RuNiAl2 in P4/mmm, Ir substituting for Ru, 1 in 8; GGA-PBE; unit-cell parameter a: 3.004 Å; cell parameter along the c axis: 5.722 Å; ⟨d⟩ from the doped site to its 14 NNs: 2.739 Å; change in cell volume per atom: 0.003 %
m-lithium zirconate; GGA-PBE; unit-cell parameter a: 5.446 Å; b: 9.076 Å; cell parameter along the c axis: 5.451 Å [experiment: a = 5.427, b = 9.031, c = 5.423 Å (powder X-ray diffraction, on the paper's own axes)]
Nb3S2O2 in Pm, P substituting for S (site 3 of 4), 25% P; GGA-PBE; unit-cell parameter a: 9.014 Å; b: 3.157 Å; cell parameter along the c axis: 9.226 Å; ⟨d⟩ from the doped site to its 4 NNs: 2.464 Å; change in cell volume per atom: 0.844 %
tetragonal CoAl (cobalt aluminide) in P4/mmm, Ge substitutional on Al, -0.5% (001) epitaxial strain, dopant fraction 1/16; GGA-PBE; unit-cell parameter a: 2.837 Å; cell parameter along the c axis: 2.876 Å; ⟨d⟩ from the doped site to its 8 NNs: 2.446 Å; change in cell volume per atom: 0.378 %
Mg2TiO4 in P4122, Cl substituting for O (next to 3 Mg and 1 Ti), 1 in 16; DFT-LDA; unit-cell parameter a: 5.989 Å; cell parameter along the c axis: 8.410 Å; ⟨d⟩ from the doped site to its 4 NNs: 2.413 Å; change in cell volume per atom: 3.648 %
β-BaCu2S2; r²SCAN; unit-cell parameter a: 3.888 Å; cell parameter along the c axis: 12.64 Å [experiment: a = 3.91 Å]
orthorhombic Ga2AlSb3 in Imm2; r²SCAN; unit-cell parameter a: 4.354 Å; b: 13.05 Å; cell parameter along the c axis: 6.144 Å; crystal density: 5.058 g/cm^3; avg. NN distance r_NN: 2.659 Å; shortest interatomic contact: 2.656 Å
CrTaS4 in P-6m2; rev-vdW-DF2; unit-cell parameter a: 3.192 Å; cell parameter along the c axis: 12.05 Å
monoclinic In3AlGa2P3As3 in Cm, Ge substitutional on Ga, 1 of 8 replaced; GGA-PBEsol; unit-cell parameter a: 7.060 Å; b: 12.28 Å; cell parameter along the c axis: 7.091 Å; ⟨d⟩ from the doped site to its 4 NNs: 2.498 Å; change in cell volume per atom: 0.631 %
Zr4Ge3Sn in P3m1, Sb substituting for Ge (next to 3 Sn and 3 Zr), under +2.4% of biaxial strain in the (0001) plane (on the ordered crystal's own axes), 16.7% Sb; GGA-PBEsol; unit-cell parameter a: 3.654 Å; cell parameter along the c axis: 15.45 Å; ⟨d⟩ from the doped site to its 6 NNs: 2.911 Å; change in cell volume per atom: 1.951 %
monoclinic Si5Ge2Sn3 in Cm; GGA-PBEsol; unit-cell parameter a: 21.41 Å; b: 4.078 Å; cell parameter along the c axis: 5.755 Å; crystal density: 4.400 g/cm^3; avg. NN distance r_NN: 2.449 Å; conventional-cell β: 105.4 deg
niobium iron antimonide half-Heusler, Zr substitutional on Nb, Zr doping level: 25%; GGA-PBE; unit-cell parameter a: 6.001 Å; ⟨d⟩ from the doped site to its 4 NNs: 2.659 Å; change in cell volume per atom: 2.263 %
tetragonal Ti2Rh5Cu2Al5 in P4mm; GGA-PBEsol; unit-cell parameter a: 2.944 Å; cell parameter along the c axis: 21.69 Å; crystal density: 7.706 g/cm^3; avg. NN distance r_NN: 2.572 Å; avg. distance from Ti to its 14 NNs: 2.818 Å
PtTe in R-3m, Pd substituting for Pt, 1 in 14; PBE+D3(BJ); unit-cell parameter a: 3.970 Å; cell parameter along the c axis: 19.63 Å; ⟨d⟩ from the doped site to its 6 NNs: 2.664 Å; change in cell volume per atom: -0.061 %
cubic perovskite potassium magnesium fluoride in Pm-3m, Al substitutional on Mg, 1 of 7 replaced; GGA-PBE; unit-cell parameter a: 4.078 Å; ⟨d⟩ from the doped site to its 6 NNs: 1.883 Å; change in cell volume per atom: 2.020 %
trigonal Pt6Ge2Si in P31m; DFT-LDA; unit-cell parameter a: 6.587 Å; cell parameter along the c axis: 3.523 Å
LiCdPO4 in C2, Tl substituting for Cd, under +1.6% of biaxial strain in the (110) plane, 1 in 5; GGA-PBE; unit-cell parameter a: 7.097 Å; b: 7.728 Å; cell parameter along the c axis: 5.068 Å; ⟨d⟩ from the doped site to its 4 NNs: 2.421 Å; change in cell volume per atom: 1.353 %
orthorhombic germanium monosulfide in Pnma; rVV10; unit-cell parameter a: 10.82 Å; b: 3.727 Å; cell parameter along the c axis: 4.410 Å; crystal density: 3.911 g/cm^3; avg. NN distance r_NN: 2.487 Å; mean interlayer distance: 5.408 Å [experiment: a = 10.494, b = 3.642, c = 4.305 Å (orthorhombic layered, single crystal, 300 K, single-crystal XRD, on the paper's own axes), density 4.24 g/cm³ (orthorhombic)]
orthorhombic W3Mo2 in Fmmm; GGA-PBE; unit-cell parameter a: 3.172 Å; b: 4.486 Å; cell parameter along the c axis: 22.45 Å; crystal density: 15.45 g/cm^3; avg. NN distance r_NN: 2.742 Å; shortest interatomic contact: 2.736 Å
ScBiSb2Te6, isolated sheet; GGA-PBEsol; unit-cell parameter a: 4.214 Å; b: 7.372 Å; vertical distance between the top and bottom atoms: 7.310 Å
TaMoN2 in P3m1, O substituting for N (site 2 of 4), 1 in 16; GGA-PBEsol; unit-cell parameter a: 2.876 Å; cell parameter along the c axis: 11.48 Å; ⟨d⟩ from the doped site to its 6 NNs: 2.244 Å; change in cell volume per atom: 0.450 %
Al2InGaO6 in R3, Si substituting for Ga, 1 in 4; GGA-PBEsol; unit-cell parameter a: 5.023 Å; cell parameter along the c axis: 13.45 Å; ⟨d⟩ from the doped site to its 6 NNs: 1.824 Å; change in cell volume per atom: -0.272 %
4H-silicon carbide; GGA-PBEsol; unit-cell parameter a: 3.078 Å; cell parameter along the c axis: 10.07 Å [experiment: a = 3.08, c = 10.082 Å (4H, 298 K)]
trigonal Ga2SeS in P3m1; PBE+D3(BJ); unit-cell parameter a: 3.694 Å; cell parameter along the c axis: 31.35 Å
Ga3P2Sb in P3m1, Cd substituting for Ga (site 3 of 6), 5.56% Cd; GGA-PBE; unit-cell parameter a: 4.035 Å; cell parameter along the c axis: 20.30 Å; ⟨d⟩ from the doped site to its 4 NNs: 2.579 Å; change in cell volume per atom: 0.568 %
tetragonal ZnCo2S4 in I4_1/amd, Se substitutional on S, 1 of 16 replaced; GGA-PBE; unit-cell parameter a: 6.833 Å; cell parameter along the c axis: 9.666 Å; ⟨d⟩ from the doped site to its 4 NNs: 2.380 Å; change in cell volume per atom: 1.100 %
rhombohedral VW2N3 in R32; DFT-LDA; unit-cell parameter a: 4.854 Å; cell parameter along the c axis: 8.301 Å
monoclinic Sc3InGaN5 in Cm, Mg substitutional on Sc (site 3 of 3), 1 of 9 replaced; GGA-PBEsol; unit-cell parameter a: 10.48 Å; b: 3.151 Å; cell parameter along the c axis: 7.680 Å; ⟨d⟩ from the doped site to its 6 NNs: 2.245 Å; change in cell volume per atom: -0.490 %
beta-manganese pyrovanadate in C2/m; GGA-PBE (remark: not the ground state); unit-cell parameter a: 6.437 Å; b: 8.741 Å; cell parameter along the c axis: 5.052 Å [experiment: a = 6.71, b = 8.726, c = 4.97 Å (on the paper's own axes)]
monoclinic SnSi7C8 in Pm; GGA-PBEsol; unit-cell parameter a: 5.441 Å; b: 3.137 Å; cell parameter along the c axis: 10.29 Å
orthorhombic Y4SeSTe4 in Imm2; r²SCAN; unit-cell parameter a: 4.531 Å; b: 19.60 Å; cell parameter along the c axis: 7.859 Å
vaesite (nickel disulfide), Sn substitutional on Ni, 1 of 8 replaced; GGA-PBEsol; unit-cell parameter a: 5.633 Å; ⟨d⟩ from the doped site to its 6 NNs: 2.606 Å; change in cell volume per atom: 6.289 %